DFT results

We ran PET-OMAD-S (machine-learned potential) on a neutral Ge vacancy in Al5Ge (space group Cmmm) (36-atom cell, Ge-rich) and found that its formation energy is 0.49 eV.
We ran PBEsol on the point defect Co$_\text{Fe}$ in CuFeI$_4$ (space group C2) (sublattice concentration 1/6) and found that its net spin moment of the cell is 1 μB and its largest spin moment on one atom is 3.435 μB.
When a (10-11) slab of CoNi (space group P-3m1) (film thickness 4.1 Å) is calculated with PBEsol, the density of states within about 0.2 eV of the Fermi level is 1.508 states/eV per atom, the spin polarisation near the Fermi level is -78.05 % and the largest spin moment on one atom is 1.838 μB.
When a neutral Au vacancy in Ba5RhAu2 (space group Pbam) (32-atom cell, from the pure elements) is calculated with r2SCAN+SOC (remark: doubtful: it includes the strain energy of another functional's geometry), the formation energy is 1.64 eV.
We ran r2SCAN on the point defect V$_\text{O}^{×}$ (site 3 of 3) in IrLa$_2$NaO$_6$ (space group P2$_1$/c) (40-atom supercell, referenced to the pure elements) and found that its formation energy is 3.98 eV.
We ran PET-MAD-S 1.6 (machine-learned potential) on MgPb2SSe2 (space group Imm2) (remark: without LO-TO splitting) and found that its highest zone-center phonon frequency is 217 cm-1.
We ran HISS on the point defect Hf$_\text{Nb}$ (next to 1 C and 5 N) in CNNbZr (space group P4mm) (12.5% Hf-doped) and found that its density of states within about 0.4 eV of the Fermi level is 0.269 states/eV per atom.
We ran PBEsol on Al2SiGeO6 (space group P31m) and found that its static dielectric constant is 7.7.
When C$_3$O$_8$Si (space group C2) is calculated with mTASK (remark: doubtful), the hole mass (harmonic mean over directions) is 2.840 m_e.
We ran LDA on the point defect H$_\text{O}$ in Si$_2$N$_2$O (disilicon dinitride oxide) (space group Cmc2$_1$) (sublattice concentration 1/12) (remark: doubtful: it includes the strain energy of another functional's geometry) and found that its substitution energy is 7.07 eV.
We ran r2SCAN on a (110) slab of AsCs$_2$F$_6$Rb (space group Fm-3m) (film thickness 6.6 Å) and found that its ionization energy is 5.29 eV.
We ran r2SCAN+SOC on AuCu$_3$ (space group I4/mmm) (remark: doubtful: it includes the strain energy of another functional's geometry) and found that its formation energy is -0.05 eV/atom. In experiments on AuCu3 (Pm-3m), the formation enthalpy is -29 kJ/mol (320 K).
When Ag$_2$GeS$_3$ (space group Imm2) is calculated with PET-OMAD-S (machine-learned potential) (remark: without LO-TO splitting), the highest zone-center phonon frequency is 400 cm-1.
We ran PBEsol on the point defect Ge$_\text{Ga}$ in GaHf$_5$Sb$_3$ (space group P6$_3$/mcm) (sublattice concentration 1/4) and found that its substitution energy is -0.29 eV.
We ran PBEsol on Cu$_4$InNi$_2$Sn (space group Imma) and found that its volume is 13.3 Å³/atom.
When In substituting for Pb in a sheet of PbZnSeTe (1 in 9) is calculated with HSE06, the theoretical widest gap near the Fermi level is 0.839 eV, the theoretical gap between filled and empty levels is 0.710 eV, the net spin moment of the cell is 1 μB and the largest spin moment on one atom is 0.168 μB.
We ran SOGGA11 on BiLaSe$_4$Tl$_2$ (space group P2/m) and found that its formation energy is -0.85 eV/atom.
When the point defect Ge$_\text{C}$ in alpha-C$_2$SiTi$_3$ (sublattice concentration 1/16) is calculated with TM, the density of states within about 0.4 eV of the Fermi level is 0.322 states/eV per atom.
When the (100) surface of Y4Ga2O (space group I4/mmm) (9.0 Å film) is calculated with BEEF-vdW (remark: doubtful: the cells may differ in a second way, such as a distortion that only some of them made, so their differences needn't come from the stated change), the work function is 2.95 eV.
We ran PBEsol on a (11-20) slab of V$_2$AlC (vanadium aluminium carbide) (space group R3m) (film thickness 7.2 Å) and found that its surface energy is 3.17 J/m2.
We ran PBEsol+SOC on a neutral Ir vacancy in IrRh6Zn (space group P4/mmm) (32-atom cell) and found that its density of states within about 0.4 eV of the Fermi level is 1.136 states/eV per atom.
When a (100) slab of ordered In$_{0.6}$Al$_{0.4}$Sb (space group I-4m2) (film thickness 4.5 Å) is calculated with HSE12s, the electron affinity is 3.68 eV.
We ran HSE06+D3(BJ) on Se$_6$VZr$_2$ (space group C2/m) and found that its volume is 23.1 Å³/atom.
We ran PBEsol on BrCa$_3$ClIP (space group Pmmm) and found that its bulk modulus is 39 GPa.